Calculated properties

At the r²SCAN+rVV10 level, MgCl2 (anhydrous magnesium chloride) in Pa-3, no. 205 shows an average volume per atom of 20.0 Å^3/atom. In the lab, MgCl2 (P-3m1) shows a volume of 22.68 Å³/atom (diffraction).
According to r²SCAN+rVV10, SbAs7 in R3m, no. 160 has an average volume per atom of 23.4 Å^3/atom.
According to r²SCAN, HfPt8 in I4/mmm, no. 139 has an average volume per atom of 15.6 Å^3/atom.
At the r²SCAN+rVV10 level, AuTeBr7 in P-1 shows an average volume per atom of 32.3 Å^3/atom.